1. MgAgSb (F-43m), biaxially strained by +2.4% in the (001) plane: r2SCAN meta-GGA V/N 23.3 Å^3/atom [lab value: unstrained MgAgSb (I-4c2): volume = 22.27 Å³/atom (diffraction)]
2. PbCaTi2O6 (P4/mmm), at 8 GPa: GGA-PBEsol V/N 11.3 Å^3/atom
3. MoW2N3 (P-62c), biaxially strained by -1% in the (11-20) plane: PET-MAD-S 1.6 (machine-learned potential) E_strain 4.016 meV atom⁻¹, average in-plane stress (tensile positive) -6.263 GPa
4. Ga2AlInAs3Sb (Pmm2): GGA-PBEsol V/N 25.4 Å^3/atom
5. Al3AsSe3 (R3m): GGA-PBEsol density of states within about 0.2 eV of the Fermi energy 0.493 states/eV per atom
6. PbGeSSe (R3m): GGA-PBEsol E_f -0.37 eV atom⁻¹
7. LiCo2F7 (C2/c): PBE+U E_f -2.40 eV atom⁻¹
8. Ga3P2As (Cc), -3% biaxial strain in the (001) plane: GW (G₀W₀@PBE) calculated band gap 1.61 eV
9. Ga2SeS, isolated sheet: PBE+D3(BJ) (remark: doubtful) hole effective mass (harmonic mean over directions) 2.400 m₀
10. MgFeF4 (Cmmm), -0.75% uniaxial strain along [001]: rSCAN highest spin magnetic moment among all atomic sites 3.728 μB, uniaxial stress (tension positive) -1.265 GPa
11. HfVSe4 (P21/c): PBEsol+U density of states within about 0.4 eV of the Fermi energy 0.416 states/eV per atom, spin polarization near E_F 49.46 %, highest spin magnetic moment among all atomic sites 1.779 μB
12. rock-salt YN (Fm-3m): HSE06 hybrid DFT calculated band gap 1.12 eV [lab value: band gap = 1.5 eV]
13. Sr2SbNbO6 (P4/mmm): SevenNet-0 (machine-learned potential) E_f -2.38 eV atom⁻¹
14. PtSe2, isolated sheet, +3% equibiaxial in-plane strain: GGA-PBE (remark: without LO-TO splitting) highest phonon wavenumber at q = 0 (without LO–TO splitting) 217 cm⁻¹
15. HfSiTe, sheet, +2% biaxial strain in its plane: r2SCAN meta-GGA work function Φ 4.83 eV
16. LiMnBiF6 (P321): PBE+U lattice constant a 9.567 Å, lattice constant c 4.900 Å